First-principles data

LiAlO2 [Pmmn] / DFT (r2SCAN) / volume: 8 Å³/atom [expt.: LiAlO2 (P41212): volume 10.52 Å³/atom (diffraction)]
Al<sub>3</sub>AsS<sub>3</sub> [Pc] / r2SCAN+rVV10 / bulk modulus: 49 GPa
Ni<sub>6</sub>SbW [P2<sub>1</sub>/m] / DFT (r2SCAN) / magnetic moment: 0.0 μB/atom
As<sub>2</sub>Mg<sub>2</sub>NiRh [P-4m2], (110) surface, ISPIN = 1 / DFT (r2SCAN) / surface energy: 0.6 J/m2
CdLu<sub>5</sub>O<sub>18</sub>Sc<sub>5</sub>Si [Pc] / DFT (r2SCAN) / density: 6.74 g/cm³ / energy above competing phases: 94 meV/atom / cohesive energy: 6.82 eV/atom
Ba<sub>2</sub>Pt [Pnma] / DFT (r2SCAN) / formation energy: -0.7 eV/atom
ZrCu4Cd [F-43m], (331) surface / DFT (r2SCAN) / surface energy: 1.9 J/m2
B<sub>6</sub>N<sub>4</sub>TeZr<sub>8</sub> [P-6m2] / DFT (r2SCAN) / formation energy: -1.4 eV/atom
spinel Ga<sub>2</sub>MgO<sub>4</sub>, (100) surface, slab: large / the study of adsorption in HSE06+D4 (starting from r2SCAN's structures) / adsorption energy of OH by HSE06+D4: 2.06 eV
Sr6MgFe2WO14 [C2] / r2SCAN+U / shear modulus: 73 GPa / Young's modulus: 186 GPa
TaFeSn [F-43m], (311) surface / DFT (r2SCAN) / surface energy: 2.0 J/m2
Al<sub>3</sub>Cu<sub>3</sub>Ni<sub>2</sub> [R-3m], (01-18) surface / DFT (r2SCAN) (remark: on (01−18), next to Cu and Ni) / energy of H2's fragments side by side in r2SCAN: -0.69 eV
Fe3GeSi3 [Pmma] / DFT (r2SCAN) / volume: 11 Å³/atom
Ni3Sn2 [Pnma] / hybrid DFT (HSE06) / volume: 15 Å³/atom
Ca<sub>2</sub>NiPd<sub>2</sub> [Immm] / DFT (r2SCAN) / calculated band gap: 0.0 eV
Ra2InSb2F [P212121] / r2SCAN+rVV10 / energy of the cheapest swap of two unlike atoms: 2.55 eV